Simulation summary

Q: What does HSE06 give for 2H-aluminum monophosphide?
A: The calculated band gap is 2.68 eV.
In the lab, AlP (F-43m) shows a band gap of 2.5 eV.

Task: estimate the rev-vdW-DF2 result for tetragonal SiGe3O8 (P-4, #81) (-1.2% biaxial strain in the (001) plane).
Answer: calculated band gap 4.17 eV

Q: What does LDA give for Ti4GaSn (C2/m)?
A: The calculated band gap is 0.00 eV.

Q: What does HSEsol give for orthorhombic Ta2PtPd (Cmmm, #65)?
A: The calculated band gap is 0.00 eV.

Task: estimate the LDA result for SC16 GaAs (Pa-3) (+2% uniaxial strain along [001]).
Answer: calculated band gap 0.00 eV
As measured, unstrained GaAs (F-43m) has a band gap of 1.43 eV (bulk).

Q: What does HSE06 give for PbN3Cl (P21/m) (+2.4% uniaxial strain along [001])?
A: The calculated band gap is 3.82 eV.

Task: estimate the HSE06 result for tetragonal TiRhIr2Al8 (P4/mmm, #123).
Answer: calculated band gap 0.00 eV

Q: What does DD-RSH-CAM give for CuAu-ordered InGaP2 (P-4m2)?
A: The calculated band gap is 1.69 eV.
In experiments on InGaP2 (phase not stated), the band gap is 1.86 eV (lattice-matched to GaAs; varies with ordering).

Q: What does HSE06 give for Ba2MgIn3 (Cm) (at 1.5 GPa)?
A: The calculated band gap is 0.00 eV.

Q: What does PBEsol+DMFT give for cubic Mo6GaSb (Pm-3, #200)?
A: The calculated band gap is 0.00 eV.

Task: estimate the DD-RSH-CAM+SOC result for BePbN2 (I-42d) (on the lattice of BeGeN2).
Answer: calculated band gap 1.75 eV

Q: What does r2SCAN+rVV10 give for rhombohedral ZnP2Te (R3m, #160)?
A: The calculated band gap is 0.18 eV.

Task: estimate the HSE06+D3 result for rhombohedral beryllium monosulfide (R-3m, #166).
Answer: calculated band gap 4.35 eV
Measurements on BeS (F-43m) find a band gap of 5.5 eV.

Q: What does WC give for orthorhombic sodium metaborate (Cmc21, #36) (+3% uniaxial strain along [010])?
A: The calculated band gap is 4.48 eV.

Task: estimate the GW (G₀W₀@PBE) result for cubic perovskite CsHgF3 (-3.6% biaxial strain in the (111) plane, other dimensions held).
Answer: calculated band gap 2.51 eV

Task: estimate the r2SCAN+D3(BJ) result for wurtzite aluminium arsenide (P63mc, #186).
Answer: calculated band gap 2.13 eV
Measurements on AlAs (zincblende, F-43m) find a band gap of 2.15 eV (300 K, indirect).